## ordered In₀.₂Ga₀.₈P₀.₄As₀.₆ in Imm2, no. 44
PET-OMat-S (machine-learned potential) results
heat of formation: -0.32 eV atom⁻¹

## Ni₄EuCa₃Ge₃ in Cmcm, no. 63
PBE+U results
heat of formation: -0.50 eV atom⁻¹

## cinnabar (HgS) in P3221, at 1.5 GPa
r2SCAN+D3(BJ) results
hole conductivity effective mass (directional harmonic mean): 1.113 m_e

## NbW₅Ta in Fmm2, no. 42
GAM results
cell volume per atom: 16.4 Å3/atom

## HfZr2TiO8 in C222, +3% biaxial strain in the (010) plane, other dimensions held
LDA results
computed bandgap: 2.74 eV

## GaIn₅P₂As₄ in P4mm, no. 99
vdW-DF-cx results
average DOS within approximately ±0.4 eV of the Fermi level: 0.489 states/eV per atom

## In₃AgHf₄ in I4/mmm, no. 139, (100)-plane biaxial strain: +1%
r²SCAN results
c: 17.72 Å
D_calc: 11.57 g/cm3
mean nearest-neighbour distance: 3.066 Å
shortest Hf–X distance (X in the first shell): 3.063 Å
d_max from Hf to its first coordination shell: 3.143 Å
strain along the (100) plane normal: -1.035 %

## Ni₃Pt₃Hf₂ in Pmmm, no. 47
MACE-MPA-0 (machine-learned potential) results
lowest Γ-point phonon frequency excluding acoustic modes (imaginary reported as negative): 88.08 cm-1

## CoPtCu2Al4 in P4mm
GGA-PBEsol results
arithmetic mean of the Voigt and Reuss shear moduli: 52.53 GPa
Young's modulus (Voigt–Reuss–Hill average): 141.7 GPa
c11: 204.1 GPa
c12: 120.0 GPa
c13: 147.7 GPa
c33: 169.7 GPa

## Cu₂Fe in P2₁/m, no. 11
GGA-PBEsol results
remark: not the ground state
average nearest-neighbor distance at the 12-coordinate Cu site: 2.525 Å

## HfSr₂Se₄ in I4/mmm, no. 139
r²SCAN results
heat of formation: -1.88 eV atom⁻¹

## C₁₆H₆F₄N₂O₂ in P2₁/c, no. 14, external pressure of 2 GPa
r2SCAN+D3(BJ) results
remark: doubtful: two programs disagree under rVV10
b-axis length: 4.470 Å
expt.: C16H6F4N2O2 (P21/c): a = 12.708, b = 4.634, c = 11.596 Å (single crystal, 100 K, synchrotron single-crystal X-ray diffraction, on the paper's own axes)